DFT results

crystal & space group & case & lab value & method & remark & result \\
\hline
Zr2N2Se & P-3m1 & - & - & r²SCAN & - & density 6.255 g/cm³; mean distance to the nearest neighbour 2.306 Å; lattice constant a 3.651 Å; lattice constant c 6.657 Å; mean distance from the Zr site to its 4 nearest neighbours 2.157 Å \\
ordered Mg$_{0.4}$Cd$_{0.2}$Zn$_{0.4}$S & I$\bar{4}$m2 & (001) in-plane biaxial strain of +3% & - & r²SCAN & without LO-TO splitting & highest zone-center phonon 393 cm⁻¹ \\
MgRhPdGa & F-43m & - & - & r²SCAN & - & formation energy -0.72 eV per atom \\
half-Heusler TiPtGe & - & (001) in-plane biaxial strain of +1.6% & - & HSE06 & - & computed smallest direct gap 2.507 eV; energy relative to the unstrained cell 6.006 meV/atom; mean in-plane stress, positive in tension 3.308 GPa \\
MgSn$_{2}$S$_{2}$Se & I4/mmm & - & - & PET-OMAD-S (machine-learned potential) & - & lowest optical phonon at the zone centre (negative if imaginary) 27.61 cm⁻¹ \\
TlCdInI6 & P312 & - & - & HSE06 & - & highest zone-centre vibration of the computed cell 139.3 cm⁻¹ \\
ordered InP$_{0.6}$As$_{0.2}$Sb$_{0.2}$ & R3m & - & - & PBEsol & - & volume 27.7 Å³ per atom \\
ordered NbNiSi$_{0.25}$Ge$_{0.75}$ & I4mm & -0.75% uniaxial deformation along [110] & - & HSE06 & - & density of states within about 0.4 eV of the Fermi level 0.561 states/eV per atom; energy relative to the unstrained cell 0.374 meV/atom; uniaxial stress, positive in tension -1.233 GPa \\
ordered Hf$_{1.5}$Zr$_{0.5}$Al & P$\bar{3}$m1 & in the unit cell of Hf$_{3}$NbAl$_{2}$ & - & PBEsol & - & density of states within about 0.2 eV of the Fermi level 0.884 states/eV per atom; Drude plasma energy (mean over directions) 4.140 eV; Drude plasma energy (in the basal plane) 3.783 eV; Drude plasma energy (along c) 4.774 eV; resistivity times mean free path, ρλ (mean over directions) 11.22 10⁻¹⁶ Ω m²; resistivity times mean free path, ρλ (in the basal plane) 13.10 10⁻¹⁶ Ω m² \\
ScTaO4 & I-4m2 & -1.5% uniaxial strain along [001] & - & DD-RSH-CAM & - & computed band gap 5.09 eV \\
Hf2TaSe3Te3 & P3m1 & -4.5% biaxial strain in the (0001) plane, other dimensions held & - & r2SCAN+D3(BJ) & - & energy relative to the unstrained cell 46.83 meV/atom; mean in-plane stress, positive in tension -6.728 GPa \\
ordered Cs$_{0.5}$Na$_{0.5}$GeH$_{3}$ & Pm & - & - & r²SCAN & - & density 2.550 g/cm³; mean distance to the nearest neighbour 1.813 Å; lattice constant a 5.443 Å; lattice constant b 5.760 Å; lattice constant c 6.572 Å; β of the conventional cell 103.9 ° \\
Y$_{4}$NO$_{3}$ & Pm$\bar{3}$m & - & - & SevenNet-0 (machine-learned potential) & - & bulk modulus 155 GPa \\
intermetallic LiZrPdAl & F$\bar{4}$3m & - & - & PBEsol+DMFT & - & largest lasting moment of a d shell in the paramagnet 0.025 μB; largest instantaneous moment of a d shell 0.826 μB \\
intermetallic Mg$_{3}$Ru$_{2}$Ag & P4/mmm & - & - & PBEsol & - & density of states within about 0.2 eV of the Fermi level 0.853 states/eV per atom; spin polarisation near the Fermi level -13.92 %; shear modulus (Hill average) 40.87 GPa; Young's modulus (Hill average) 106.7 GPa; elastic constant C11 105.9 GPa; elastic constant C12 82.30 GPa \\
YSO & Cmce & - & - & HSE06 & - & lowest optical phonon at the zone centre (negative if imaginary) 120.2 cm⁻¹ \\
MgAs$_{2}$O$_{6}$ & C2/m & in the unit cell of MgV$_{2}$O$_{6}$ & - & HSE06 & - & computed smallest direct gap 4.032 eV \\
strontium bismuth oxide (SrBi$_{2}$O$_{6}$) & P$\bar{3}$1m & (10$\bar{1}$0) in-plane biaxial strain of +4.5% & unstrained SrBi2O6 (P-31m): volume = 15.77 Å³/atom (diffraction) & r²SCAN & - & volume 16.9 Å³ per atom \\
intermetallic HfAg$_{5}$ & P4/mmm & - & - & HSE06 & - & volume 18.4 Å³ per atom \\
cadmium mercury telluride (CdHg$_{2}$Te$_{3}$) & Cmc2$_{1}$ & - & - & Stillinger-Weber (force field) & - & transverse speed of sound in a polycrystal 1.482 km/s; elastic Debye temperature 153.1 K \\
nickel telluride (NiTe) & R$\bar{3}$m & - & - & BEEF-vdW & - & computed band gap 0.00 eV \\
AgPt3 & Pmmm & - & - & r²SCAN & - & formation energy 0.02 eV per atom \\
Be$_{4}$Te$_{3}$O & Amm2 & - & - & mBJ & doubtful: so small a gap may close between the k-points & onset of strong absorption (10 per μm) 3.530 eV; reflectance at 589 nm 22.03 %; refractive index at 589 nm 2.765; extinction coefficient at 589 nm 0.097; refractive index at 193 nm 2.245; extinction coefficient at 193 nm 2.395 \\
yttrium cobalt boride (YCo$_{3}$B$_{2}$) & P6/mmm & at 5 GPa & YCo3B2 (P6/mmm) at ambient pressure: a = 5.02, c = 3.027 Å (polycrystal, X-ray diffraction) & r²SCAN & - & lattice constant a 4.966 Å; lattice constant c 2.932 Å; density 7.619 g/cm³; mean distance to the nearest neighbour 2.187 Å; shortest distance from Co to its first shell of neighbours 2.050 Å; longest distance from Co to its first shell of neighbours 2.050 Å \\